First-principles data

Within r2SCAN+U, Cu4VO4 (space group P-1) is found to have a maximum atomic magnetic moment μ_max of 1.47 Bohr magnetons, a saturation magnetic polarisation J_s of 0.00 T and an energy advantage of parallel spin alignment over the best alternative arrangement of -76 meV per magnetic atom.
Within r2SCAN+U, CaAgCoF6 (space group P212121) is found to have a ρ of 4.15 g/cm3 and an energy above the lowest-energy combination of other phases of 36 meV per atom.
Ga2TiS5 (space group Pm) was studied in r2SCAN+rVV10, where its atomic volume equals 20.6 Å³ per atom.
Mg2NiP2 (space group C2/m) was studied in r2SCAN+rVV10, where its atomic volume equals 15.3 Å³ per atom.
Within r2SCAN+rVV10, Sc4Sn3O12 (space group P-1) is found to have a net magnetic moment μ of 0.00 μ_B/atom.
half-Heusler MnCoSb (space group F-43m) was studied in r2SCAN, where its ρ equals 7.83 g/cm3, its energy above the lowest-energy combination of other phases equals 50 meV per atom, its atomization energy per atom equals 3.62 eV per atom and its electronic density of states at the Fermi level N(E_F) equals 0.68 per eV per atom.
Within r2SCAN+rVV10, AuZn2Bi (space group P4/mmm) is found to have a formation enthalpy of 0.10 eV per atom.
Cu2Au2TiO4 (space group P21/m) was studied in r2SCAN+U, where its net magnetic moment μ equals 0.03 μ_B/atom.
Sn5Si (space group P-1) was studied in r2SCAN, where its atomization energy per atom equals 3.43 eV per atom and its electronic density of states at the Fermi level N(E_F) equals 0.015 per eV per atom.
Within r2SCAN+rVV10, vanadium(V) oxide (space group P-62m) is found to have a ρ of 2.89 g/cm3, an energy above the lowest-energy combination of other phases of 216 meV per atom and an atomization energy per atom of 5.74 eV per atom. Measurements on V2O5 (Pmmn) find a density of 3.4 g/cm³ (given as relative density) and a cohesive energy of 5.56 eV per atom.
Within r2SCAN, Fe3GaGe2 (space group P6/mmm) is found to have an atomic volume of 14.5 Å³ per atom.
Within r2SCAN+DMFT at 600 K with a fixed double counting, LiMg7Fe8Ge8 (space group P4mm) (double counting: fixed, bands: r2scan, kelvin: 600) is found to have a share of the density of states projected onto magnetic ions at the poorer gap edge in dynamical mean-field theory (0 if there is no gap or a wide band sets it) of 0.00 %.
Within r2SCAN, Sr2Be3Sc2B2O11 (space group I-4m2) is found to have a net magnetic moment μ of 0.00 μ_B/atom.
V3CrGa2N2 (space group P3m1) was studied in r2SCAN, where its shear modulus equals 114 GPa and its elastic modulus (E) equals 277 GPa.
Mn2CoPd (space group Fm-3m) was studied in r2SCAN, where its incompressibility equals 153 GPa.
Within r2SCAN, PdB3 (space group P-3m1) is found to have an atomic volume of 8.9 Å³ per atom.
Within r2SCAN+U, Cr2TeO6 (space group P4_2/mnm) is found to have an atomic volume of 10.4 Å³ per atom. In the lab, it shows a volume of 10.35 Å³/atom (diffraction).
Li2Ba4ScOsO6F6 (space group I4/mmm) was studied in r2SCAN+rVV10, where its formation enthalpy equals -3.32 eV per atom.
AlMo3O6 (space group C2/m) was studied in r2SCAN, where its ρ equals 5.99 g/cm3, its energy above the lowest-energy combination of other phases equals 178 meV per atom and its atomization energy per atom equals 5.83 eV per atom.
AuInHfO5 (space group P2_12_12_1) was studied in r2SCAN, where its ρ equals 8.77 g/cm3, its energy above the lowest-energy combination of other phases equals 45 meV per atom and its atomization energy per atom equals 5.32 eV per atom.
Cu5Si3 (space group P2_1/m) was studied in r2SCAN, where its formation enthalpy equals -0.01 eV per atom.
MoFeSi (space group Cmcm) (double counting: fixed, bands: r2scan, kelvin: 600) was studied in r2SCAN+DMFT at 600 K with a fixed double counting, paramagnetic, where its DMFT-calculated electronic gap of the paramagnet equals 0.0 eV and its largest PM-state long-lived site magnetic moment along one axis calculated with DMFT equals 0.70 Bohr magnetons.
langbeinite-type Cs2Ni2Mo3O12 was studied in HSE06, where its HSE06-calculated average altermagnetic (AM) splitting of opposite-spin bands equals 0.005 eV.
Within r2SCAN, Cu2RuO6 (space group P-1) is found to have an atomic volume of 11.1 Å³ per atom.
Sr2NiGa5Si (space group Amm2) was studied in r2SCAN, where its formation enthalpy equals -0.49 eV per atom.
MnRh3Sb4 (space group P2/m) was studied in r2SCAN+rVV10, where its ρ equals 8.90 g/cm3, its energy above the lowest-energy combination of other phases equals 64 meV per atom and its electronic density of states at the Fermi level N(E_F) equals 0.25 per eV per atom.
Within r2SCAN+U, Sr3Ni2O6 (space group R-3c) (remark: the magnetic order is undecided) is found to have a net magnetic moment μ of 0.18 μ_B/atom.
Within r2SCAN+rVV10, LaYMn2As2Te2 (space group Pmm2) is found to have a ρ of 5.88 g/cm3, an energy above the lowest-energy combination of other phases of 43 meV per atom and an atomization energy per atom of 4.53 eV per atom.
BaNi2SiO6 (space group P21/m) was studied in r2SCAN+U, where its formation enthalpy equals -2.09 eV per atom.
Within r2SCAN+rVV10, MgRu3Sb3 (space group P2/m) is found to have a ρ of 9.22 g/cm3, an energy above the lowest-energy combination of other phases of 110 meV per atom, an atomization energy per atom of 4.49 eV per atom and an electronic density of states at the Fermi level N(E_F) of 0.31 per eV per atom.
Within r2SCAN+rVV10, Sn2Ge2Sb5 (space group R-3m) is found to have an atomic volume of 27.9 Å³ per atom.
Within r2SCAN+DMFT at 600 K, paramagnetic, Mo2Si2O7 (space group P2_1/c) is found to have a largest instantaneous local magnetic moment along one axis from DMFT of 2.51 Bohr magnetons and a DMFT band gap in the paramagnetic phase of 0.0 eV.